Simulation summary

| compound | space group | system | theory | remark | result | lab value |
|---|---|---|---|---|---|---|
| LaAl3 | Pmmn | - | LDA | - | density of electronic states g(E) within roughly 0.2 eV on either side of the Fermi level 0.343 states/eV per atom | - |
| SrCu | R-3m | under uniaxial strain of -1% in the [0001] direction | HSE06 | - | cell volume per atom 32 Å3/atom | - |
| Mg2ZrO4 | C2/m | - | PBEsol | - | orientationally averaged effective hole mass (harmonic average) 0.922 m_0; Hill shear modulus 59.45 GPa; E_VRH 155.8 GPa; Poisson's ratio (Voigt–Reuss–Hill average) 0.310; polycrystalline longitudinal sound velocity 7.579 km s⁻¹ | - |
| ordered Mg0.25Cd0.75S0.75Se0.25 | P3m1 | - | PET-MAD-S 1.6 (machine-learned potential) | - | cell volume per atom 26 Å3/atom | - |
| WMoVCrC2 | P4mm | - | HSE06 | - | density of electronic states g(E) within roughly 0.2 eV on either side of the Fermi level 0.337 states/eV per atom; Hill shear modulus 194.1 GPa; E_VRH 488.2 GPa; elastic stiffness constant C11 618.3 GPa; elastic stiffness constant C12 218.2 GPa; elastic stiffness constant C13 200.4 GPa | - |
| Ga2Al2AsBi3 | P3m1 | - | PET-OMat-S (machine-learned potential) | - | Hill shear modulus 22.37 GPa; E_VRH 56.44 GPa; elastic stiffness constant C11 71.14 GPa; elastic stiffness constant C12 29.03 GPa; elastic stiffness constant C13 17.02 GPa; elastic stiffness constant C33 86.40 GPa | - |
| Rb2HfCl6 | P-3m1 | - | G0W0+BSE | - | binding energy E_bind of the lowest momentum-direct exciton 2.013 eV; photon energy of the first optically allowed exciton resonance 5.780 eV; 589 nm refractive index with excitonic contributions included 1.714 | - |
| CdIn2Te4 | I4/m | - | PBEsol | without LO-TO splitting | highest-frequency Γ mode without LO–TO splitting 186 cm⁻¹ | CdIn2Te4 (I-42m): highest zone-centre phonon = 169 cm⁻¹ (infrared reflectivity) |
| chalcopyrite AgInS2 | I-42d | - | optB88-vdW | - | cell volume per atom 25 Å3/atom | volume = 24.16 Å³/atom (diffraction) |
| NbWCN | Pm | - | mTASK | - | density of electronic states g(E) within roughly 0.2 eV on either side of the Fermi level 0.088 states/eV per atom | - |
| Ag2NiSnS4 | Fmm2 | - | PBEsol | - | ρ 5.139 g cm⁻³; ⟨dNN⟩ 2.287 Å; lattice constant a 7.652 Å; b 7.653 Å; lattice parameter c 11.51 Å; mean Ni-site bond distance (CN = 4) 2.174 Å | - |
| LaAgW2O8 | I-4 | - | PBEsol | - | static dielectric constant ε0 13 | - |
| K4ZnSb2 | R-3m | -2% (10-10) biaxial strain | PET-OMAD-S+D3(BJ) (machine-learned potential) | - | strain energy 3.252 meV/atom; mean biaxial stress (tension positive) -0.705 GPa | - |
| ordered Ti0.5Hf0.5Cr2 | F-43m | - | PBEsol | - | E_form -0.1 eV/atom | - |
| Y3CoZn2 | P4/mmm | - | LDA | doubtful: it includes the strain energy of another functional's geometry | E_form -0.3 eV/atom | - |
| YCu3P | I4mm | - | r2SCAN | - | elastic stiffness constant C33 159.6 GPa; elastic stiffness constant C44 61.74 GPa; Poisson's ratio (Voigt–Reuss–Hill average) 0.322; polycrystalline longitudinal sound velocity 5.296 km s⁻¹; transverse wave speed cT in a polycrystalline solid 2.714 km s⁻¹; Debye characteristic temperature from elastic data 365.4 K | - |